LDA gives CaZn2P2 in P-3m1 a hole mass (harmonic mean over directions) of 0.211 m_e.
SevenNet-0 (machine-learned potential) predicts that MoW2RuC4 in Pmm2 has a bulk modulus of 263 GPa.
vdW-DF-C09 predicts that Al3Pt2 in P-3m1 (+3% (0001) biaxial strain) has a density of states within about 0.2 eV of the Fermi level of 0.190 states/eV per atom, an energy relative to the unstrained cell of 26.29 meV/atom and a mean in-plane stress, positive in tension of 8.315 GPa.
optB86b-vdW gives B3As2Bi in P3m1 a volume of 16.1 Å³/atom.
LDA predicts that VTiSi2 in P4/mmm has a volume of 14.6 Å³/atom.
WC gives TiWC2 in P-6m2 (same cell size and shape as WMoC2) a density of states within about 0.2 eV of the Fermi level of 0.684 states/eV per atom and a mean Fermi velocity of 2.751 10⁵ m/s.
GW (G0W0 from PBEsol) predicts that rutile GeO2 (+0.5% (001) biaxial strain) has a calculated smallest direct gap of 3.586 eV. In the lab, unstrained GeO2 (rutile, P42/mnm) shows a band gap of 4.68 eV (10 K, optical absorption).
PBEsol gives hexagonal close-packed Zn (at a pressure of 8 GPa) (remark: without LO-TO splitting) a top optical phonon of 183 cm-1. Experimentally, Zn (hcp, P63/mmc) at ambient pressure has a highest zone-centre phonon of 4.57 THz, or 152 cm⁻¹ (80 K, Γ3+ mode).
GW (G0W0 from PBE) gives AlAs (+3% uniaxial strain parallel to [001]) a calculated smallest direct gap of 2.783 eV. Measurements on unstrained AlAs (F-43m) find a smallest direct gap of 3.0 eV (300 K).
PBE predicts that HgBaO2 in R-3m (remark: without LO-TO splitting) has a top optical phonon of 604 cm-1.
PBEsol predicts that Cu2NbTi in Pmmm has a density of states within about 0.2 eV of the Fermi level of 0.909 states/eV per atom, a mean Fermi velocity of 3.939 10⁵ m/s, a shear modulus (Hill average) of 53.48 GPa, a Young's modulus (Hill average) of 144.4 GPa, a Drude plasma energy (mean over directions) of 6.179 eV and a resistivity times mean free path, ρλ (mean over directions) of 6.684 10⁻¹⁶ Ω m².
r2SCAN predicts that A15 Nb3Sn in Pm-3n (+0.5% biaxial strain in the (001) plane) has a calculated band gap of 0.00 eV. Experimentally, unstrained Nb3Sn (A15, Pm-3n) has a band gap of 0 eV (a metal, no gap).
LDA predicts that cubic Mg2Si (+0.5% (110) biaxial strain) has an energy relative to the unstrained cell of 0.283 meV/atom and a mean in-plane stress, positive in tension of 0.678 GPa.
LAK predicts that zinc-blende AlP (+1% uniaxial strain parallel to [111]) has a volume of 20.9 Å³/atom.
LDA gives NaCl-type ScS (at a pressure of 7.5 GPa) a volume of 15.7 Å³/atom. As measured, ScS (Fm-3m) at ambient pressure has a volume of 17.23 Å³/atom (diffraction).
PBEsol gives Mg3BPb in Pm-3m an energy of formation of 0.17 eV/atom.
PBE predicts that InCuS2 in R-3m has an elastic constant C33 of 199.5 GPa, an elastic constant C44 of 4.55 GPa and a Poisson's ratio (Hill average) of 0.392.
PET-OMAD-S (machine-learned potential) gives ThCr2Si2-type LaCo2Si2 in I4/mmm an elastic constant C44 of 108.2 GPa, a Poisson's ratio (Hill average) of 0.232, a longitudinal speed of sound in a polycrystal of 5.927 km/s, a transverse speed of sound in a polycrystal of 3.502 km/s and an elastic Debye temperature of 462.9 K.
HSE06@PBE predicts that beta-SrCN2 in R-3m (-0.8% biaxial strain in the (0001) plane) has a calculated smallest direct gap of 5.471 eV.
LDA gives GaBPSb in P3m1 a volume of 18.6 Å³/atom.
PBEsol predicts that BeO in P4_2/mnm has a density of 2.905 g/cm³, a mean distance to the nearest neighbour of 1.618 Å, a lattice constant a of 4.611 Å, a lattice constant c of 2.690 Å and a shortest distance from Be to another atom of 1.618 Å. As measured, it has a density of 2.69 g/cm³ (rutile, high-temperature form, above about 2050 C) and a = 4.75, c = 2.74 Å (β).
PBEsol gives double perovskite WMgBa2O6 (remark: without LO-TO splitting) a top optical phonon of 806 cm-1. Measurements on it find a highest zone-centre phonon of 812 cm⁻¹ (powder, Raman).
WC predicts that LiIr in P-6m2 (remark: doubtful) has a mean Fermi velocity of 4.926 10⁵ m/s.
PBEsol predicts that L10 CuNi in P4/mmm has a mean Fermi velocity of 2.837 10⁵ m/s, a shear modulus (Hill average) of 72.54 GPa, a Young's modulus (Hill average) of 193.8 GPa, an elastic constant C11 of 319.4 GPa, an elastic constant C12 of 104.3 GPa and an elastic constant C13 of 168.8 GPa. When Cu0.5Ni0.5 (alloy, Fm-3m) is measured, the Young's modulus is 200 GPa (film, homogeneous annealed foil, (111) texture, in-plane, microtensile test).